- Sr3PbO4 (strontium lead oxide) (space group Amm2, orthorhombic): evGW0@r2SCAN calculated band gap E_g 2.94 eV
- LiTaIrAl (space group F-43m): r2SCAN50 calculated band gap E_g 3.21 eV
- SrMg3SnN4 (space group Cm), +2.25% biaxial strain in the (001) plane: DD-r2SCANH calculated band gap E_g 2.62 eV
- CsTiO6Cl (space group P312, trigonal), -1.2% biaxial strain in the (0001) plane: DFT-HSE06 calculated band gap E_g 2.95 eV
- ZrPt3B (zirconium platinum boride) (space group Pm-3m, cubic): DFT-HSE06 calculated band gap E_g 0.00 eV
- SrCdH2O2F2 (space group Pm, monoclinic), on the lattice of CaCdH2O2F2: DFT-HSE06 calculated band gap E_g 5.17 eV
- Mn2CoGa intermetallic (space group F-43m, cubic), +3.6% biaxial strain in the (001) plane, other dimensions held: PBEsol+SOC calculated band gap E_g 0.00 eV [experiment: unstrained Mn2CoGa (F-43m): band gap = 0 eV (metallic, no gap)]
- AgCu2PS4 (space group Pmn2_1, orthorhombic), +1.6% uniaxial strain along [010]: GLLB-SC calculated band gap E_g 2.52 eV
- Ir6Cd3AlGa2 intermetallic (space group Cmmm, orthorhombic): DFT-PBEsol calculated band gap E_g 0.00 eV
- AsPO2F6 (space group P-1): HSE06+D3(BJ) calculated band gap E_g 7.37 eV
- KMgCuS2 (potassium magnesium copper sulfide) (space group P2/c, monoclinic): MS-B86bl calculated band gap E_g 2.72 eV
- rutile SnO2, -1.5% uniaxial strain along [110]: GLLB-SC calculated band gap E_g 3.20 eV [experiment: SnO2 (P42/mnm): band gap = 3.5 eV (n-type electrode)]
- Mn6InGaC2 (manganese indium gallium carbide) (space group Fm-3m, cubic): HISS calculated band gap E_g 0.00 eV
- Ba2PtZn intermetallic (space group Amm2, orthorhombic): DFT-HSE06 calculated band gap E_g 0.00 eV
- Kr (space group Pm-3n): r2SCAN+D3(BJ) calculated band gap E_g 7.80 eV [experiment: Kr (solid, Fm-3m): band gap = 11.6 eV (single crystal)]
- RhNiCu2 intermetallic (space group Fm-3m, cubic): HSE12 calculated band gap E_g 0.00 eV
- Zn2SSe (space group P3m1, trigonal), +2.25% uniaxial strain along [0001], other dimensions held: PBE0 calculated band gap E_g 3.15 eV
- ScInGa2N4 (scandium indium gallium nitride) (space group P3m1, trigonal), at 1.5 GPa: DFT-HSE06 calculated band gap E_g 2.26 eV
- Al5AsSb4 (space group Cm, monoclinic): HISS+SOC calculated band gap E_g 1.68 eV
- ZnCd3Te4 (space group R3m): DFT-HSE06 calculated band gap E_g 1.53 eV
- Y2Sc3In2N7 (space group R3m), -3% biaxial strain in the (0001) plane: DFT-HSE06 calculated band gap E_g 1.40 eV
- Ga3PSb2 (space group P3m1, trigonal), +1.5% shear strain between [0001] and [11-20]: optB86b-vdW calculated band gap E_g 0.00 eV
- Pd2In3 intermetallic (space group P-3m1, trigonal): BLYP calculated band gap E_g 0.00 eV
- fcc Ca (space group Fm-3m), +1.5% uniaxial strain along [111]: DFT-HSE06 calculated band gap E_g 0.00 eV [experiment: unstrained Ca (Fm-3m): band gap = 0 eV (a metal, no gap)]